{"formula": "AlBa2NbO6", "sg": "P4/mmm", "xc": "MACE-MPA-0 (machine-learned potential)", "elastic constant C44 [GPa]": 107.4}
{"formula": "ordered Sc0.8Ga0.2N", "sg": "I4/mmm", "xc": "PET-MAD-S 1.6+D3(BJ) (machine-learned potential)", "elastic constant C44 [GPa]": 168.0, "VRH Poisson's ratio": 0.192, "polycrystalline longitudinal elastic wave velocity vl [km s⁻¹]": 9.314, "transverse acoustic velocity vT in polycrystalline form [km s⁻¹]": 5.753, "Debye temperature from elastic constants [K]": 854.0}
{"formula": "MnNiSe2", "sg": "R-3m", "xc": "MACE-MPA-0 (machine-learned potential)", "elastic constant C44 [GPa]": 30.62, "VRH Poisson's ratio": 0.349, "polycrystalline longitudinal elastic wave velocity vl [km s⁻¹]": 4.333, "transverse acoustic velocity vT in polycrystalline form [km s⁻¹]": 2.086, "Debye temperature from elastic constants [K]": 267.5}
{"formula": "ordered InTe0.5S0.5", "sg": "R-3m", "xc": "SevenNet-0 (machine-learned potential)", "elastic constant C44 [GPa]": 10.87, "VRH Poisson's ratio": 0.450, "polycrystalline longitudinal elastic wave velocity vl [km s⁻¹]": 3.104, "transverse acoustic velocity vT in polycrystalline form [km s⁻¹]": 0.939, "Debye temperature from elastic constants [K]": 105.9}
{"formula": "Cu2SnGeO6", "sg": "R3", "xc": "PBEsol", "elastic constant C44 [GPa]": 52.60, "highest spin moment of any atom [Bohr magnetons]": 0.653}
{"formula": "Al2CS", "sg": "R3m", "xc": "MACE-MPA-0 (machine-learned potential)", "elastic constant C44 [GPa]": 39.20}
{"formula": "Cd2AsCl", "sg": "R3m", "xc": "PBE+D3(BJ)", "elastic constant C44 [GPa]": 5.00, "VRH Poisson's ratio": 0.397, "polycrystalline longitudinal elastic wave velocity vl [km s⁻¹]": 2.879, "transverse acoustic velocity vT in polycrystalline form [km s⁻¹]": 1.191, "Debye temperature from elastic constants [K]": 130.3}
{"formula": "ordered In0.5Al0.5N", "sg": "R-3m", "xc": "PET-OMat-S (machine-learned potential)", "elastic constant C44 [GPa]": 104.5, "VRH Poisson's ratio": 0.241, "polycrystalline longitudinal elastic wave velocity vl [km s⁻¹]": 7.256, "transverse acoustic velocity vT in polycrystalline form [km s⁻¹]": 4.239, "Debye temperature from elastic constants [K]": 635.2}
{"formula": "Sc4YN5", "sg": "I4/mmm", "xc": "PBE", "elastic constant C44 [GPa]": 151.1, "VRH Poisson's ratio": 0.193, "polycrystalline longitudinal elastic wave velocity vl [km s⁻¹]": 9.013, "transverse acoustic velocity vT in polycrystalline form [km s⁻¹]": 5.557, "Debye temperature from elastic constants [K]": 792.6}
{"formula": "Co4Ag3Al7", "sg": "P3m1", "xc": "SevenNet-l3i5 (machine-learned potential)", "elastic constant C44 [GPa]": 31.76, "VRH Poisson's ratio": 0.375, "polycrystalline longitudinal elastic wave velocity vl [km s⁻¹]": 5.294, "transverse acoustic velocity vT in polycrystalline form [km s⁻¹]": 2.366, "Debye temperature from elastic constants [K]": 323.8}
{"formula": "Ba2RuNbO6", "sg": "P4/mmm", "xc": "MACE-MPA-0 (machine-learned potential)", "elastic constant C44 [GPa]": 76.68}
{"formula": "NbMoN2", "sg": "P3m1", "xc": "PET-OMat-S (machine-learned potential)", "elastic constant C44 [GPa]": 240.0, "VRH Poisson's ratio": 0.248, "polycrystalline longitudinal elastic wave velocity vl [km s⁻¹]": 8.204, "transverse acoustic velocity vT in polycrystalline form [km s⁻¹]": 4.747, "Debye temperature from elastic constants [K]": 714.7}
{"formula": "Sn2Pb3Ge5", "sg": "I-4m2", "xc": "PET-OMat-S (machine-learned potential)", "elastic constant C44 [GPa]": 29.15, "VRH Poisson's ratio": 0.271, "polycrystalline longitudinal elastic wave velocity vl [km s⁻¹]": 3.319, "transverse acoustic velocity vT in polycrystalline form [km s⁻¹]": 1.861, "Debye temperature from elastic constants [K]": 194.0}
{"formula": "BiSb3Pb4O14", "sg": "R-3m", "xc": "MACE-MPA-0+D3(BJ) (machine-learned potential)", "elastic constant C44 [GPa]": 61.91, "VRH Poisson's ratio": 0.309, "polycrystalline longitudinal elastic wave velocity vl [km s⁻¹]": 4.943, "transverse acoustic velocity vT in polycrystalline form [km s⁻¹]": 2.600, "Debye temperature from elastic constants [K]": 354.9}
{"formula": "ScZnInO4", "sg": "R3m", "xc": "MACE-MPA-0 (machine-learned potential)", "elastic constant C44 [GPa]": 52.47, "VRH Poisson's ratio": 0.341, "polycrystalline longitudinal elastic wave velocity vl [km s⁻¹]": 6.189, "transverse acoustic velocity vT in polycrystalline form [km s⁻¹]": 3.042, "Debye temperature from elastic constants [K]": 430.2}
{"formula": "B2 YZn", "sg": "Pm-3m", "xc": "PBEsol", "elastic constant C44 [GPa]": 47.39, "VRH Poisson's ratio": 0.276, "polycrystalline longitudinal elastic wave velocity vl [km s⁻¹]": 4.399, "transverse acoustic velocity vT in polycrystalline form [km s⁻¹]": 2.447, "Debye temperature from elastic constants [K]": 290.6, "expt.": "C44 = 47.3 GPa (single crystal, single-crystal measurement), Debye temperature = 306.8 K (single crystal, from elastic constants, single-crystal elastic constants)"}
{"formula": "SrCo2ZrO6", "sg": "P4/mmm", "xc": "SevenNet-0 (machine-learned potential)", "elastic constant C44 [GPa]": 54.43}
{"formula": "Ir2Cu", "sg": "I4/mcm", "xc": "PET-OMat-S (machine-learned potential)", "elastic constant C44 [GPa]": 72.36}
{"formula": "B2Al2Sb3As", "sg": "R3m", "xc": "PET-OMAD-S (machine-learned potential)", "elastic constant C44 [GPa]": 25.39}
{"formula": "Sr2SnMnO6", "sg": "P4/mmm", "xc": "PET-OMat-S (machine-learned potential)", "remark": "not the ground state", "elastic constant C44 [GPa]": 83.66}
{"formula": "ordered Zr0.8Hf0.2O2", "sg": "R-3m", "xc": "SevenNet-l3i5 (machine-learned potential)", "elastic constant C44 [GPa]": 140.7, "VRH Poisson's ratio": 0.320, "polycrystalline longitudinal elastic wave velocity vl [km s⁻¹]": 7.264, "transverse acoustic velocity vT in polycrystalline form [km s⁻¹]": 3.736, "Debye temperature from elastic constants [K]": 555.4}
{"formula": "elemental silver (Ag)", "xc": "PBE", "elastic constant C44 [GPa]": 41.64, "expt.": "C44 = 46.5 GPa (single crystal, 300 K)"}
{"formula": "Na2CaNI", "sg": "P4/mmm", "xc": "PET-OMat-S (machine-learned potential)", "elastic constant C44 [GPa]": 28.13, "VRH Poisson's ratio": 0.192, "polycrystalline longitudinal elastic wave velocity vl [km s⁻¹]": 4.503, "transverse acoustic velocity vT in polycrystalline form [km s⁻¹]": 2.781, "Debye temperature from elastic constants [K]": 319.4}
{"formula": "CdHgBe2Se4", "sg": "P3m1", "xc": "PET-OMat-S (machine-learned potential)", "elastic constant C44 [GPa]": 23.17}